trigonal Nb₂CN (No. 156), [11̄00] axis strained uniaxially by -3% / GGA-PBE (remark: doubtful) / mean Fermi velocity: 3.342 10⁵ m/s
hexagonal B₄N₃As (No. 187), in the B₄N₃P lattice / MACE-MPA-0+D3(BJ) (machine-learned potential) (remark: without LO-TO splitting) / highest zone-center phonon frequency: 1749 cm⁻¹
tetragonal ZrTiN₂ (No. 123), biaxially strained by +1% in the (110) plane, cell otherwise fixed / GGA-PBEsol / mean distance to the nearest neighbour: 2.206 Å / shortest distance from Zr to its first shell of neighbours: 2.206 Å / longest distance from Zr to its first shell of neighbours: 2.228 Å
CuAu-ordered AgInSe₂ / optB88-vdW / elastic constant C44: 11.69 GPa / Poisson's ratio (Hill average): 0.397 / longitudinal speed of sound in a polycrystal: 3.326 km/s / transverse speed of sound in a polycrystal: 1.377 km/s / elastic Debye temperature: 150.7 K [experimental value: AgInSe2 (I-42d): transverse speed of sound 1.51 km/s (by ultrasonic resonance interference, on a polycrystal); AgInSe2 (chalcopyrite, I-42d): Debye temperature 138 K (single crystal); AgInSe2 (tetragonal chalcopyrite, I-42d): longitudinal speed of sound 3.296 km/s (ceramic, ultrasonic resonance interference)]
Ba2Sr2MoRuO8 (Amm2) / HSE / theoretical smallest direct gap: 1.157 eV
orthorhombic NaLiCr₂F₈ (No. 71), (100) in-plane biaxial strain of +0.8% / GGA-PBEsol / lattice constant a: 6.038 Å / lattice constant b: 6.615 Å / lattice constant c: 7.206 Å / density: 3.299 g/cm³ / mean distance to the nearest neighbour: 1.933 Å / shortest distance from Cr to its first shell of neighbours: 1.872 Å
orthorhombic Ru₅Ni₃ (No. 25) / PET-OMat-S (machine-learned potential) / lowest optical phonon at the zone centre (negative if imaginary): 95.53 cm⁻¹
wurtzite ZnO (P63mc) / GW (G₀W₀@PBE) / theoretical smallest direct gap: 1.867 eV [experimental value: band gap 3.2 eV (bulk)]
GeTe, two-dimensional crystal / HSE / theoretical smallest direct gap: 1.164 eV
cubic PbZrO₃ / GGA-PBEsol (remark: doubtful: it includes the strain energy of another functional's geometry) / energy relative to the Amm2 structure: 45.26 meV/atom
tetragonal FeNiAgPb (No. 99) / GGA-PBEsol / density: 11.33 g/cm³ / mean distance to the nearest neighbour: 2.689 Å / lattice constant a: 3.250 Å / lattice constant c: 5.965 Å / mean distance from the Ag site to its 8 nearest neighbours: 2.668 Å
Hf3Cu4Ge2 (P-62m), +2.4% uniaxial strain along [11-20] / GGA-PBE / density of states within about 0.2 eV of the Fermi level: 0.373 states/eV per atom
trigonal Hf₃TiS₃Se₅ (No. 156) / vdW-DF-C09 / volume: 22.7 Å³ per atom
orthorhombic Fe₄O₃F₅ (No. 38), [010] axis strained by -2.25%, remaining dimensions unchanged / GGA-PBEsol / largest spin moment on one atom: 3.728 μB
trigonal CdZnS₂ (No. 156) / PBEsol+D3 / lowest optical phonon at the zone centre (negative if imaginary): 51.10 cm⁻¹
cubic PbCl₂ (No. 225), [110] axis strained uniaxially by +1.5% / MACE-MPA-0 (machine-learned potential) / energy relative to the unstrained cell: 0.465 meV/atom / uniaxial stress, positive in tension: 0.340 GPa